We ran HSE12 on Na2Li2CaBi2(11-20) (R-3m, no. 166) (12.3 Å film) and found that its ionization potential is 4.09 eV. We ran vdW-DF-cx on a free-standing 2D crystal of ZrSe2 (R-3m, no. 166) (3 layers) and found that its ionization potential is 5.66 eV. Measurements on ZrSe2 (P-3m1) find an ionisation energy of 6.12 eV (single crystal, (001) face, photoemission). When a sheet of ZrTi2SnSe8 is calculated with LAK, the ionization potential is 5.91 eV. We ran DFT-PBEsol on Ga2Al3As4Sb(010) (Imm2, no. 44) (8.2 Å film) and found that its ionization potential is 4.87 eV. When a sheet of VSnS4 (C2/m) (2 layers) is calculated with HSE06+D3(BJ), the ionization potential is 6.67 eV. When AgCoF4(010) (Cmmm, no. 65) (10.9 Å film) is calculated with DFT (r2SCAN) (remark: not the ground state), the ionization potential is 7.17 eV. We ran DFT (r2SCAN) on a slab model of the (100) surface of SrO2 (about 10 Å thick, with Se for the outermost O) (remark: doubtful: the cell isn't fully relaxed) and found that its ionization potential is 5.30 eV. When Sc2Ag2SnS6(010) (C2/m, no. 12) (16.7 Å film) is calculated with r²SCAN+rVV10, the ionization potential is 5.27 eV. When a sheet of InCrS3 is calculated with DFT (r2SCAN), the ionization potential is 6.56 eV. We ran DFT-PBEsol on Co(Cr) in a sheet of CrPS3Te (1 in 6) and found that its ionization potential is 5.52 eV. When a slab model of the (11-20) surface of CdInPSe (about 8 Å thick (on the ordered crystal's own axes), with As for the outermost P) is calculated with HISS, the ionization potential is 6.08 eV. We ran HISS on ordered In0.8Ga0.2As(100) (I-4m2, no. 119) (8.5 Å film) and found that its ionization potential is 5.52 eV. When NaO(11-20) (P6_3/mmc, no. 194) (7.4 Å film) is calculated with r²SCAN+D4, the ionization potential is 3.08 eV. When the (100) surface of ZnTe (P42/mnm) (7.4 Å film) is calculated with DFT (LDA), the ionization potential is 5.37 eV. Experiment gives ZnTe (F-43m) an ionisation energy of 5.79 eV. We ran DFT-PBEsol on the (010) surface of LaInO3 (P21/m) (6.1 Å film) and found that its ionization potential is 5.19 eV. We ran hybrid DFT (HSE06) on the (001) surface of Lu2Te3 (Fddd) (18.9 Å film) and found that its ionization potential is 5.34 eV. We ran hybrid DFT (HSE06) on Rb3TaSe2Po2(110) (Fmm2, no. 42) (21.2 Å film) and found that its ionization potential is 5.20 eV. When Be2HgZn3S6(100) (C2, no. 5) (11.1 Å film) is calculated with sX-LDA, the ionization potential is 6.76 eV. When the (010) surface of SrNiF4 (Cmc21) (14.3 Å film) is calculated with HISS (remark: not the ground state), the ionization potential is 8.59 eV. We ran MS1 on Sr3Ga2O6(101) (I4/mmm, no. 139) (7.6 Å film) and found that its ionization potential is 5.02 eV. When a free-standing 2D crystal of InSe2 (C2/m, no. 12) (3 layers) is calculated with HSE06+D3, the ionization potential is 6.04 eV. When ordered Hg0.5Zn0.5O(110) (I-42d, no. 122) (8.8 Å film) is calculated with DFT (LDA), the ionization potential is 6.42 eV. When HgGeS(11-20) (P3m1, no. 156) (10.7 Å film) is calculated with DFT-PBEsol, the ionization potential is 5.28 eV. When MgCd4Se2Te3(010) (Cm, no. 8) (4.5 Å film) is calculated with hybrid DFT (HSE06), the ionization potential is 6.17 eV.